First-principles data

According to LDA, PbSr3S4 (P4/mmm) has a volume of 26 Å³ per atom.
At the PBEsol level, LaAl2B2 (P-3m1) shows a volume of 16 Å³ per atom.
According to BEEF-vdW, Mg6SeTe5 (R3) has a volume of 33 Å³ per atom.
According to AM05, SrRu3Ga2 (P6/mmm) has a volume of 17 Å³ per atom.
According to r2SCAN, L21 TiCu2Al (+1.5% [110] uniaxial strain) has a volume of 13 Å³ per atom. As measured, unstrained TiCu2Al (Fm-3m) has a volume of 13.66 Å³/atom (diffraction).
At the rSCAN level, IrPd (R-3m) shows a volume of 15 Å³ per atom.
At the MACE-MPA-0 (machine-learned potential) level, InGaSe3 (Cc) shows a volume of 29 Å³ per atom.
According to r2SCAN+rVV10, ordered Hf0.5Ti0.5Se2 (C2/c) has a volume of 24 Å³ per atom.
According to PBEsol, dimanganese arsenide (Mn2As) (P4/nmm) (+1% [100] uniaxial strain) has a volume of 13 Å³ per atom. In experiments on unstrained Mn2As (P4/nmm), the volume is 14.86 Å³/atom (diffraction).
According to optB86b-vdW, PbS (P21/m) (at 6 GPa) has a volume of 25 Å³ per atom. As measured, PbS (Fm-3m) at ambient pressure has a volume of 26.06 Å³/atom (250 K, diffraction).
At the HSE06 level, Sr2Au4ZnAgAl4 (C2/m) (under 0.5 GPa) shows a volume of 21 Å³ per atom.
According to LDA, PdAg3N (Pm-3m) has a volume of 14 Å³ per atom.
At the r2SCAN level, CaPbHf2O6 (Imm2) shows a volume of 13 Å³ per atom.
According to PBEsol, InGa2Sn (P4/mmm) has a volume of 22 Å³ per atom.
At the HSE06 level, LaAuZn2Sn (I4mm) shows a volume of 22 Å³ per atom.
At the PET-OMat-S (machine-learned potential) level, HfNb2MoO6 (R3) (remark: doubtful: it relaxed to a cell whose proportions differ from the given one's by over 8%) shows a volume of 12 Å³ per atom.
At the rVV10 level, 3R-WS2 (R3m) (-2.4% uniaxial strain along [1-100]) shows a volume of 18 Å³ per atom. Experiment gives unstrained WS2 (R3m) a volume of 17.74 Å³/atom (diffraction).
According to HSE06, Ga7P5As2 (R3m) has a volume of 21 Å³ per atom.
At the LDA level, AuNi (Pm-3m) shows a volume of 13 Å³ per atom.
At the Stillinger-Weber (force field) level, ordered Cd0.75Zn0.25Se0.5Te0.5 (Amm2) shows a volume of 29 Å³ per atom.
At the PET-OMAD-S (machine-learned potential) level, ScTiP2 (I41/amd) shows a volume of 16 Å³ per atom.
According to AM05, MgCdS2 (P-4m2) has a volume of 24 Å³ per atom.
According to r2SCAN, Ga3NSb2 (F222) has a volume of 22 Å³ per atom.
According to PBEsol, ordered Mg0.5Hg0.5O (C2/c) has a volume of 13 Å³ per atom.
According to HSE06, HfWNbC3 (I4mm) has a volume of 11 Å³ per atom.
According to HISS, TiAgZnGa (P4mm) has a volume of 16 Å³ per atom.
According to AM05, TaV2 Laves phase (Fd-3m) has a volume of 15 Å³ per atom. In the lab, TaV2 (Fd-3m) shows a volume of 15.29 Å³/atom (diffraction).
According to PBEsol, Mg2CdHg4S7 (R3m) has a volume of 24 Å³ per atom.
According to r2SCAN+D4, AgInGa4Te2S2Se4 (P2) has a volume of 26 Å³ per atom.
According to MACE-MPA-0 (machine-learned potential), BaSrCu3O5 (Amm2) (-2% (001) biaxial strain) has a volume of 14 Å³ per atom.
According to PBEsol, cesium magnesium bromide (CsMgBr3) (P6_3/mmc) has a volume of 32 Å³ per atom.
At the LDA level, MgHfN2 (R-3m) (-1% [0001] uniaxial strain) shows a volume of 11 Å³ per atom.